The (001) surface of IrCo4 (C2/m) (16.1 Å film) was studied in DFT (PBE), where its work function equals 4.40 eV.
Within DFT (PBE), HgZnSe2 (P63mc) (remark: without LO-TO splitting) is found to have a highest zone-center phonon of 214 cm⁻¹.
Within DFT (PBE), AgAl(112̄0) surface (R3̄m, no. 166) (13.3 Å slab) is found to have a density of states within about 0.2 eV of the Fermi level of 0.400 states/eV per atom.
In experiments on unstrained AlN (wurtzite, P63mc), the band gap is 6.2 eV (300 K, direct). wurtzite AlN (P63mc) (under +2.4% of biaxial strain in the (0001) plane) was studied in HSE06@PBE, where its computed widest gap near the Fermi level equals 5.016 eV and its computed gap between filled and empty levels equals 5.016 eV.
In experiments on Ta2O5 (phase not stated), the electron affinity is 3.3 eV. tantala(010) surface (Pmmn, no. 59) (19.7 Å slab) was studied in r2SCAN meta-GGA, where its electron affinity equals 4.50 eV.
Zn substituting for Ga in Li2GaAlO4 (C2/m) (1 in 4) was studied in DFT (PBEsol), where its lattice constant a equals 9.683 Å, its lattice constant b equals 2.859 Å, its lattice constant c equals 4.972 Å, its mean distance from the doped site to its 6 nearest neighbours equals 2.035 Å and its change in volume per atom equals 0.116 %.
LaYN₂ (P4/mmm, no. 123) was studied in DFT (PBE), where its volume equals 16.8 Å³ per atom.
Li₉BiSb₂ (Immm, no. 71) was studied in SevenNet-l3i5+D3(BJ) (machine-learned potential), where its bulk modulus equals 42 GPa.
When Cu2Al3 (P-3m1) is measured, a = 4.106, c = 5.094 Å (powder). Cu₂Al₃ (P3̄m1, no. 164) was studied in DFT (PBE), where its lattice constant a equals 4.149 Å, its lattice constant c equals 5.053 Å, its density equals 4.587 g/cm³, its mean distance to the nearest neighbour equals 2.482 Å and its shortest distance between two atoms equals 2.470 Å.
CsRbPtCl3Br3 (R3m) was studied in PET-OMAD-S (machine-learned potential), where its shear modulus (Hill average) equals 5.41 GPa, its Young's modulus (Hill average) equals 13.78 GPa, its elastic constant C11 equals 17.89 GPa, its elastic constant C12 equals 6.60 GPa, its elastic constant C13 equals 5.81 GPa and its elastic constant C33 equals 18.60 GPa.
Within r2SCANh, In substituting for Si (site 5 of 7) in SnSi7C8 (Cm) (1 in 14) (remark: doubtful) is found to have a net spin moment of the cell of 0.000 μB and a largest spin moment on one atom of 0.006 μB.
Experimentally, CaF2 (Fm-3m) has a formation enthalpy of -1228 kJ/mol, or -4.2425 eV/atom (fluorite, 298.15 K). Within r2SCAN meta-GGA, alpha-calcium fluoride (remark: doubtful: it includes the strain energy of another functional's geometry) is found to have a formation energy of -4.26 eV per atom.
The (11-20) surface of Co2Pd (P-3m1) (3.8 Å film) was studied in DFT (PBE), where its magnetic moment equals 1.36 μB per atom.
Within DFT (PBE), NiFe(100) surface (C2/m, no. 12) (12.3 Å slab) is found to have a surface energy of 2.02 J/m².
Within HSE06 hybrid DFT, hexagonal-diamond germanium(112̄0) surface (4.1 Å thick hydrogen-passivated film) is found to have an electron affinity of 2.42 eV.
Within r2SCAN+D3(BJ)-ATM, Cs₄SnGeCl₁₂ (R3̄m, no. 166) is found to have an electron effective mass of 0.65 electron masses.
Within MACE-MPA-0 (machine-learned potential), Fe₂Mn(001) surface (I4/mmm, no. 139) (5.3 Å slab) is found to have a surface energy of 2.81 J/m².
A Cl dopant on a Se site in WMoSeTe₃ (P3m1, no. 156) (site fraction 1/4) was studied in DFT (PBEsol) (remark: doubtful: it includes the strain energy of another functional's geometry), where its substitution energy equals 0.69 eV.
Within MACE-MPA-0 (machine-learned potential), PtPdSi₂ (Pmc2₁, no. 26) is found to have a bulk modulus of 166 GPa.
When AlAs (F-43m) is measured, the ionisation energy is 6 eV. Within revPBE, the (10-10) surface of wurtzite AlAs (P63mc) (3.5 Å film) is found to have an ionization energy of 5.41 eV.
The (001) surface of ZrB12 (Fm-3m) (11.1 Å film) was studied in DFT (PBE) (remark: doubtful: it includes the strain energy of another functional's geometry), where its surface energy equals 3.77 J/m².
SnGe₃(112̄0) surface (R3m, no. 160) (4.2 Å thick hydrogen-passivated film) was studied in r2SCAN+rVV10, where its ionization energy equals 5.06 eV.
PdCo₂Si₆ (P3̄m1, no. 164) was studied in CHGNet 0.3.0 (machine-learned potential), where its volume equals 13.8 Å³ per atom.
Within HSE06@PBE, AlBN₂(010) surface (Cm, no. 8) (6.8 Å slab) is found to have a computed band gap of 3.05 eV.
When bulk SiO2 (α-quartz, P3121) is measured, the band gap is 8.9 eV. Within PBE0@PBE, a (001)-oriented surface of moganite (silica) (3.4 Å slab) is found to have a computed band gap of 7.50 eV.
A neutral Ge monovacancy in B20 RuGe (32-atom simulation cell, Ge-rich chemical potentials) was studied in DFT (PBE), where its formation energy equals 2.41 eV.
A neutral Cu monovacancy in AlCu (R3̄m, no. 166) (32-atom simulation cell, Al-rich chemical potentials) was studied in PBE+D3(BJ) (remark: doubtful: it includes the strain energy of another functional's geometry), where its formation energy equals 0.98 eV.
Hf₄Ti₃IrSi₈ (Pm, no. 6) was studied in PET-OMat-S (machine-learned potential), where its volume equals 15.9 Å³ per atom.
Neutral antisite Te on the S sublattice (next to 3 Sn) in TiSnS₂Te₂ (P3m1, no. 156) (24-atom supercell) was studied in r2SCAN+D3(BJ) (remark: doubtful), where its density of states within about 0.4 eV of the Fermi level equals 0.370 states/eV per atom.
Within DFT (PBE), TiPd₂Ag(100) surface (Pmmn, no. 59) (6.9 Å slab) is found to have a density of states within about 0.2 eV of the Fermi level of 0.608 states/eV per atom.
Neutral antisite Te on the Sb sublattice in Li₃SbTe₄ (P4̄3m, no. 215) (vs. pure elements, 32 atoms/cell) was studied in PET-OMat-S (machine-learned potential), where its formation energy equals 1.11 eV.
FeCu (P4/mmm, no. 123) was studied in PW91, where its bulk modulus equals 147 GPa.